Simulation summary

Within PBEsol, GeSi3 (P3m1) (-1.6% biaxial strain in the (0001) plane) is found to have a calculated band gap of 0.2 eV.
NaTl-type lithium aluminide was studied in r²SCAN, where its electron-phonon resistivity at 300 K equals 39 uOhm cm. In experiments on LiAl (Fd-3m), the resistivity is 10 μΩ cm (NaTl type, approximate value).
scheelite-type barium molybdate (I4_1/a) was studied in r²SCAN, where its calculated band gap equals 4.4 eV. As measured, it has an optical gap of 4.5 eV (scheelite, powder, ball-milled 5 h at 500 rpm, crystallite size 24 nm, UV-Vis absorption).
Within LDA, AgTlI2 (I4/mcm) is found to have an atomic volume of 31 A^3/atom. Measurements on AgTlI2 (I4/mcm) find a volume of 33.30 Å³/atom (diffraction).